Simulation summary

We ran DFT (LDA) on HgSnSe3 in P3m1 (+1.2% uniaxial strain along [11-20]) and found that its volume is 23.7 Å³ per atom.
We ran DFT (PBE) on LiBiI4 in Imma (-0.5% biaxial strain in the (001) plane) and found that its volume is 40.6 Å³ per atom.
We ran r2SCAN+rVV10 on ordered LiCl0.8Br0.2 in I4/mmm (at 4 GPa) and found that its volume is 15.7 Å³ per atom.
When Mn2FeMoO6 in P1 is calculated with PBE+U, the volume is 11.4 Å³ per atom.
We ran PET-OMAD-S (machine-learned potential) on LaAgW2O8 in C2/m (-1% biaxial strain in the (001) plane) and found that its volume is 13.9 Å³ per atom.
We ran DFT (PBEsol) on ordered Mg0.5Cd0.5Cu2SiSe4 in Pm (-2% biaxial strain in the (001) plane) and found that its volume is 21.4 Å³ per atom.
We ran DFT (PBE) on delta1-MoN and found that its volume is 10.3 Å³ per atom. Measurements on MoN (P63mc) find a volume of 10.01 Å³/atom (diffraction).
We ran DFT (PBE) on wurtzite GaN and found that its volume is 11.8 Å³ per atom. As measured, GaN (P63mc) has a volume of 11.52 Å³/atom (diffraction).
When NiAs-type AuSn (+2% biaxial strain in the (10-10) plane) is calculated with DFT (r2SCAN), the volume is 23.3 Å³ per atom. In the lab, unstrained AuSn (P63/mmc) shows a volume of 22.35 Å³/atom (diffraction).
We ran PET-OMat-S (machine-learned potential) on ordered W0.375Mo0.625N in Pmm2 (Pmm2 order with 56% unlike pairs) and found that its volume is 10.1 Å³ per atom.
We ran PET-OMAD-S (machine-learned potential) on LiBaLaTeO6 in F-43m (at 4 GPa) and found that its volume is 12.6 Å³ per atom.
We ran PET-OMat-S (machine-learned potential) on YB3O6 in Ibam (-1.2% biaxial strain in the (100) plane) and found that its volume is 9.9 Å³ per atom.
We ran DFT (r2SCAN) on CuAu-type NaBi (at 1.5 GPa) and found that its volume is 27.1 Å³ per atom.
We ran DFT (PBEsol) on Zr3GeO8 in R-3m and found that its volume is 10.4 Å³ per atom. In the lab, Zr3GeO8 (I-42m) shows a volume of 10.91 Å³/atom (diffraction).
When trigonal Te in P3_121 is calculated with DFT (LDA), the volume is 30.9 Å³ per atom. Experimentally, Te (P3121) has a volume of 34.00 Å³/atom (diffraction).
When ordered Hg0.5Zn0.5Se in R3m is calculated with DFT (r2SCAN), the volume is 26.0 Å³ per atom.